cubic IrRh₃ (space group Pm-3m) by PBEsol -> DOS near EF (about ±0.2 eV) 1.229 states/eV per atom, average electron speed at the Fermi level 5.208 10⁵ m/s
triclinic AlGaIn₂Sb₃As (space group P1), (001) in-plane biaxial strain of -1% by PBEsol+D3 (remark: doubtful: the gap is so narrow that the bands may be crossed or inverted) -> calculated Eg 0.1 eV
trigonal Mg₂SiO₄ (space group P-3m1), uniaxial strain ∥ [1-100]: +1.2% by PBEsol -> volume per atom 11 Å^3/atom; vs observed: unstrained Mg2SiO4 (Pnma): volume 10.37 Å³/atom (295 K, diffraction)
Ta3Si (space group I4/mmm) by PBEsol -> DOS near EF (about ±0.2 eV) 0.958 states/eV per atom, orientationally averaged unscreened plasma frequency 4.851 eV, free-carrier plasma energy in the ab plane 5.322 eV, Drude plasma energy ħω_p along the c axis 3.733 eV, orientationally averaged ρλ figure of merit 9.699 10⁻¹⁶ Ω m², ab-plane ρ × λ 8.737 10⁻¹⁶ Ω m²
CaHfV2O8 (space group I-4m2) by r²SCAN+D3(BJ) -> calculated Eg 3.0 eV
tetragonal YNbO4 (space group I41/a), -1.5% uniaxial strain along [001] by r²SCAN+D3(BJ) -> lowest optical phonon frequency at Γ (imaginary shown as negative) 115.1 1/cm, average electronic part of the relative permittivity 4.479, long-wavelength index of refraction (isotropic average) 2.116, birefringence Δn (ne − no) -0.069
Ga2Al2PSb3 (space group Amm2) by HSE06 -> calculated smallest direct gap 0.288 eV
Nb5Fe (space group P4/mmm) by PBEsol -> lowest optical phonon frequency at Γ (imaginary shown as negative) 66.07 1/cm
monoclinic ZnCu₂GeS₃Te (space group Cm) by PBEsol (remark: without LO-TO splitting) -> ω_max(Γ) 348 1/cm
BaPt3Ge2 (space group P6/mmm) by LAK (remark: doubtful: it includes the strain energy of another functional's geometry) -> E_form -0.7 eV/atom
tetragonal GaSrN (space group P4/nmm) by MACE-MPA-0 (machine-learned potential) -> volume per atom 19 Å^3/atom
tetragonal Cu₆PdRh (space group P4/mmm), at the lattice parameters of RhNiCu₆ by r2SCAN -> average distance from each atom to its closest neighbor 2.539 Å, average distance from the Pd site to its 12 nearest neighbors 2.549 Å
Rh3Au (space group Pm-3m) by PBEsol -> E_form 0.2 eV/atom
trigonal Se, (11-20) in-plane biaxial strain of +1.6% by PBEsol+D3 (remark: doubtful: it relaxed to a cell whose proportions differ from the given one's by over 8%) -> energy relative to the unstrained structure 3.228 meV per atom, average in-plane stress (σxx + σyy)/2 (tensile > 0) 1.471 GPa
monoclinic Al₃Ag (space group P2₁/m) by r2SCAN -> λe-ph 0.394, electron mean free path λ (300 K) 14.58 nm
orthorhombic Pd₂GeSb (space group Pmc2₁), at the lattice parameters of Rh₂GeSb by PBEsol -> λe-ph 0.568, electron mean free path λ (300 K) 5.309 nm
orthorhombic Zn₂Hg₂MgS₅ (space group Imm2) by PBEsol -> compression modulus 66 GPa
ZrGa2 (space group Cmcm) by MACE-MPA-0 (machine-learned potential) -> volume per atom 18 Å^3/atom; vs observed: ZrGa2 (Cmmm): volume 17.69 Å³/atom (diffraction)
rhombohedral GeSb₂Te₄ (space group R3m), uniaxial strain ∥ [11-20]: +1% by rVV10 -> volume per atom 33 Å^3/atom
Cs2La2SSe3 (space group P3m1) by PET-MAD-S 1.6 (machine-learned potential) -> Voigt–Reuss–Hill shear modulus 20.71 GPa, modulus of elasticity (Hill average) 51.53 GPa, stiffness matrix element C11 64.11 GPa, stiffness matrix element C12 20.05 GPa, stiffness matrix element C13 18.96 GPa, stiffness matrix element C33 58.51 GPa
monoclinic ZnMg₂O₃ (space group Cc), (001) in-plane biaxial strain of +2.4% by DD-r²SCANH -> calculated Eg 5.5 eV
triclinic Ge₃Se₄O₂ (space group P1), (010) in-plane biaxial strain of -1.2% by r2SCAN (remark: without LO-TO splitting) -> ω_max(Γ) 798 1/cm
orthorhombic AlZn₂Mn₃ (space group Cmmm) by r2SCAN -> DOS near EF (about ±0.2 eV) 0.546 states/eV per atom, spin polarization near EF -38.91 %, largest single-site spin moment (m_max) 3.485 μB
hexagonal Ba₂Ag₂AsBi (space group P-6m2) by HSE06 -> calculated Eg 0.0 eV
Mg3STe2 (space group P-3m1), +2% biaxial strain in the (10-10) plane, other dimensions held by HSE06 -> lowest optical phonon frequency at Γ (imaginary shown as negative) 36.68 1/cm
SbAlF6 (space group R-3) by PET-MAD-S 1.6+D3(BJ) (machine-learned potential) -> lowest optical phonon frequency at Γ (imaginary shown as negative) 131.1 1/cm
monoclinic V₂TaN (space group C2/m) by r²SCAN+rVV10 -> volume per atom 12 Å^3/atom
tetragonal NiPtLa₂B₂N₂ (space group P-4m2) by r2SCAN -> volume per atom 14 Å^3/atom
trigonal Zn₂CdS₃ (space group P3m1) by PET-OMAD-S (machine-learned potential) -> isotropic average of the lattice thermal conductivity tensor at room temperature 11.12 W/(m K), lattice thermal conductivity perpendicular to the c axis at room temperature 11.68 W/(m K), c-axis component of the lattice thermal conductivity tensor at room temperature 10.01 W/(m K), average κL at room temperature (isotopically pure) 11.75 W/(m K)
orthorhombic Zn₃BeS₂Se₂ (space group Cmm2), (001) in-plane biaxial strain of -0.5% by TASK -> calculated Eg 3.8 eV
Cd5OTe4 (space group I-4m2) by PBEsol -> volume per atom 29 Å^3/atom
hexagonal ordered GaTe₀.₅S₀.₅ (space group P6₃mc) by PET-OMat-S+D3(BJ) (machine-learned potential) (remark: without LO-TO splitting) -> ω_max(Γ) 304 1/cm